GaAlO3 (space group R-3), (0001) surface, 17.7 Å film by HSE06@PBE → calculated smallest direct gap 5.602 eV; vs observed: GaAlO3 (alloy, R-3c): band gap 6.45 eV (film, XPS energy-loss onset)
corundum-type In$_{2}$O$_{3}$(0001) surface (space group R$\bar{3}$c, no. 167), 9.7 Å slab by HSE06@PBE → calculated smallest direct gap 2.810 eV; vs observed: bulk In2O3 (Ia-3): optical gap 3.7 eV (roughly, the onset of strong absorption, above a weak onset, at an unstated temperature)
Ga3PAsSb (space group Imm2), (100) surface, 4.0 Å film by HSEsol → calculated smallest direct gap 1.633 eV
P-AuBr, freestanding sheet, 1 layer thick by DFT-HSE06 → calculated smallest direct gap 2.987 eV
In2NP (space group Pmc21), (110) surface, 6.6 Å film by DFT-PBEsol → calculated smallest direct gap 1.038 eV
zinc-blende InP(110) surface, 10.4 Å slab by HSE06@PBE → calculated smallest direct gap 1.815 eV; vs observed: bulk InP (zincblende, F-43m): band gap 1.34 eV (300 K, direct)
1T-HfS2 (space group P-3m1), sheet, 2 layers by LAK → calculated smallest direct gap 2.617 eV
monoclinic GeSi$_{2}$N$_{4}$ (space group P2$_{1}$/m, no. 11) by HSE06@PBE → calculated smallest direct gap 5.481 eV
α-quartz GeO$_{2}$(0001) surface (space group P3$_{2}$21, no. 154), 5.7 Å slab by HSE06@PBE → calculated smallest direct gap 3.665 eV; vs observed: bulk GeO2 (hexagonal, quartz type, P3121): band gap 6.6 eV
trigonal CaAl$_{2}$Si$_{2}$(11$\bar{2}$0) surface (space group P$\bar{3}$m1, no. 164), 4.2 Å slab by PBEsol+D3 → calculated smallest direct gap 0.884 eV
Si$_{4}$H, freestanding sheet, Cl-terminated in place of the outermost H by HSE06@PBE → calculated smallest direct gap 2.334 eV
rock-salt LaAs(001) surface, 6.2 Å slab by DFT-PBE (remark: doubtful: the gap is so narrow that the bands may be crossed or inverted) → calculated smallest direct gap 0.081 eV